{"formula": "monoclinic C₁₈H₁₂N₂O₂", "sg": "C2, No. 5", "case": "external pressure of 6 GPa", "xc": "HISS", "theoretical smallest direct gap [eV]": 3.713}
{"formula": "monoclinic ordered Hf₀.₂₅Zr₀.₂₅Ti₀.₅O₂", "sg": "Cm, No. 8", "case": "-2.4% equibiaxial strain in (001)", "xc": "GLLB-SC", "remark": "doubtful", "hole mass (harmonic mean over directions) [m_e]": 2.300}
{"formula": "orthorhombic Ta₂Se₅", "sg": "Pmmn, No. 59", "case": "-3% equibiaxial strain in (001)", "xc": "rVV10", "electron effective mass [electron masses]": 0.28}
{"formula": "rhombohedral Na₂OsCl₆", "sg": "R3̄, No. 148", "case": "-0.5% equibiaxial strain in (0001)", "xc": "rVV10", "volume [Å³ per atom]": 23.3}
{"formula": "hexagonal LiYbSn", "sg": "P6̄m2, No. 187", "case": "lattice fixed to that of LiYbPb", "xc": "r²SCAN", "mean distance to the nearest neighbour [Å]": 2.969, "mean distance from the Sn site to its 3 nearest neighbours [Å]": 2.847}
{"formula": "orthorhombic ZrCuAl", "sg": "Imma, No. 74", "xc": "r²SCAN", "formation energy [eV per atom]": -0.46}
{"formula": "monoclinic C₆H₆O₄", "sg": "P2₁, No. 4", "xc": "r²SCAN+D3(BJ)", "volume [Å³ per atom]": 9.1, "measured": "volume 9.73 Å³/atom (173 K, diffraction)"}
{"formula": "W2VSnS8", "sg": "P3m1", "xc": "LDA", "magnetic moment [μB per atom]": 0.06}
{"formula": "tetragonal copper(I) azide (CuN₃)", "sg": "I4₁/amd, No. 141", "case": "external pressure of 8 GPa", "xc": "HSE06", "theoretical band gap [eV]": 1.93, "measured": "CuN3 (I41/a) at ambient pressure: band gap 4.17 eV"}
{"formula": "triclinic C₄H₄TlI₃N₂", "sg": "P1̄, No. 2", "xc": "rVV10", "theoretical band gap [eV]": 1.41}
{"formula": "Ti2FeN", "sg": "P63/mmc", "case": "on the lattice of Hf2FeN", "xc": "LDA", "magnetic moment [μB per atom]": 0.27}
{"formula": "rhombohedral cadmium metagermanate (CdGeO₃)", "sg": "R3c, No. 161", "case": "lattice fixed to that of ZnGeO₃", "xc": "r²SCAN", "onset of strong absorption (10 per μm) [eV]": 4.891, "reflectance at 589 nm [%]": 11.59, "refractive index at 589 nm": 2.032, "extinction coefficient at 589 nm": 0.000, "refractive index at 193 nm": 2.371, "extinction coefficient at 193 nm": 0.494}
{"formula": "monoclinic arsenic dioxide (AsO₂)", "sg": "C2/m, No. 12", "xc": "HSE06+D3", "theoretical smallest direct gap [eV]": 4.130}
{"formula": "Ba2CuSi2O7", "sg": "P-421m", "xc": "r²SCAN", "largest spin moment on one atom [μB]": 0.700}
{"formula": "hexagonal Pd₃InSn₂", "sg": "P6̄m2, No. 187", "case": "external pressure of 4 GPa", "xc": "PBEsol", "volume [Å³ per atom]": 19.4}
{"formula": "rhombohedral ordered Cd₀.₄Hg₀.₆S", "sg": "R3m, No. 160", "case": "under uniaxial strain of +2.4% in the [11̄00] direction, other dimensions fixed", "xc": "PET-MAD-S 1.6 (machine-learned potential)", "energy relative to the unstrained cell [meV/atom]": 3.685, "uniaxial stress, positive in tension [GPa]": 1.891}
{"formula": "Ti3Nb3Ge4", "sg": "Amm2", "xc": "SevenNet-l3i5 (machine-learned potential)", "lowest optical phonon at the zone centre (negative if imaginary) [cm⁻¹]": 103.3}
{"formula": "Ba2SrIrSe6", "sg": "Fm-3m", "xc": "r²SCAN", "volume [Å³ per atom]": 30.0}
{"formula": "orthorhombic Ti₃In", "sg": "Cmcm, No. 63", "xc": "BEEF-vdW", "remark": "doubtful: the average over energy may be far from the value at the Fermi level itself, and can even change the other way", "density of states within about 0.2 eV of the Fermi level [states/eV per atom]": 1.004}
{"formula": "monoclinic ordered Cu₂CdGeSe₀.₅S₀.₅Te₃", "sg": "Cm, No. 8", "case": "+1.5% equibiaxial strain in (001)", "xc": "N12", "energy relative to the unstrained cell [meV/atom]": 3.003, "mean in-plane stress, positive in tension [GPa]": 1.356}
{"formula": "cubic CaAg", "sg": "Pm3̄m, No. 221", "xc": "SevenNet-0 (machine-learned potential)", "volume [Å³ per atom]": 25.7, "measured": "CaAg (Cmcm): volume 27.05 Å³/atom (diffraction)"}
{"formula": "cubic ordered Zn₀.₇₅Cd₀.₂₅IrRhAl", "sg": "P4̄3m, No. 215", "xc": "r²SCAN", "formation energy [eV per atom]": -0.68}
{"formula": "Ba2Pt2Pd2P3", "sg": "I-4m2", "xc": "rev-vdW-DF2", "density of states within about 0.2 eV of the Fermi level [states/eV per atom]": 0.453}
{"formula": "tetragonal Rb₂MoBr₅I", "sg": "I4mm, No. 107", "xc": "r²SCAN", "density of states within about 0.2 eV of the Fermi level [states/eV per atom]": 0.307, "spin polarisation near the Fermi level [%]": 100, "largest spin moment on one atom [μB]": 1.743}